Simulation summary

ZrMoSe2Te2 (space group No. 10) / r2SCAN+rVV10 / magnetic moment per atom 0.25 μ_B/atom
alpha-Fe, uniaxial strain ∥ [111]: -2.4% / DFT (LDA) / magnetic moment per atom 2.00 μ_B/atom; vs experimental value: unstrained Fe (bcc, Im-3m): saturation moment per atom 2.2 μB (0 K)
Ni5Cu7 (space group No. 156), +2.4% (0001) biaxial strain / vdW-DF2 / magnetic moment per atom 0.14 μ_B/atom
CoCu3In2 (space group No. 8) / DFT (r2SCAN) / magnetic moment per atom 0.24 μ_B/atom
FeCoCd (space group P3m1), on the lattice of FeCoIn / DFT-PBEsol / magnetic moment per atom 1.28 μ_B/atom
cubic CaVO3 (space group Pm-3m), on the lattice of SrVO3 / r2SCAN+rVV10 / magnetic moment per atom 0.20 μ_B/atom
NiOF3 (space group No. 12), uniaxially strained by -2.4% along [010], zero transverse strain / DFT (r2SCAN) / magnetic moment per atom 0.40 μ_B/atom
MnGaO3 (space group No. 194) / hybrid DFT (HSE06) / magnetic moment per atom 0.80 μ_B/atom
Sc8Ru2ZnCd (space group No. 139), same cell size and shape as Sc8Ru2ZnCu / DFT-PBEsol (remark: doubtful) / magnetic moment per atom 0.13 μ_B/atom
FeAg3F7 (space group No. 65), strained +3.6% in shear between [100] and [001] / DFT (r2SCAN) / magnetic moment per atom 0.36 μ_B/atom
Mn2Ir5Rh5 (space group No. 47) / DFT (r2SCAN) / magnetic moment per atom 0.36 μ_B/atom
NbVBr6 (space group No. 225), at 1 GPa / DFT (r2SCAN) / magnetic moment per atom 0.25 μ_B/atom
Ni2Cu (space group No. 164), +1.5% (0001) biaxial strain / DFT (LDA) / magnetic moment per atom 0.28 μ_B/atom
TiMn2Se6 (space group No. 164) / PBEsol+SOC / magnetic moment per atom 0.64 μ_B/atom
Mn2Rh3Sb (space group No. 164), +3% (0001) biaxial strain / hybrid DFT (HSE06) / magnetic moment per atom 1.70 μ_B/atom
pyrochlore Lu2V2O7 (space group No. 227), ferromagnetic order / DFT-PBEsol / magnetic moment per atom 0.18 μ_B/atom; vs experimental value: Lu2V2O7 (Fd-3m): net moment 0.176 μB/atom (at 5 K, by magnetisation measurements, on a polycrystal)